Simulation summary

vdW-DF3-opt2 gives Cs2Hg6S7 in P4_2nm an a-axis length of 14.066 Å and a c-axis lattice parameter of 4.186 Å. In experiments on it, a = 13.958, c = 4.159 Å (tetragonal). r²SCAN0 gives Heusler Ru2MnGa in Fm-3m a heat of formation of -0.35 eV atom⁻¹. vdW-DF-cx predicts that CuAl2-type dimanganese boride has a heat of formation of -0.47 eV atom⁻¹. Experimentally, it has a formation enthalpy of -91.6 kJ/mol, or -0.316 eV/atom (tetragonal, 298 K). r²SCAN0 predicts that CrP4 (chromium tetraphosphide) in C2/c has an a-axis length of 5.185 Å, a lattice constant b of 10.926 Å, a c-axis lattice parameter of 6.043 Å and an angle between the a and c axes of 111.96 °. As measured, it has a = 5.191, b = 10.76, c = 5.771 Å (on the paper's own axes).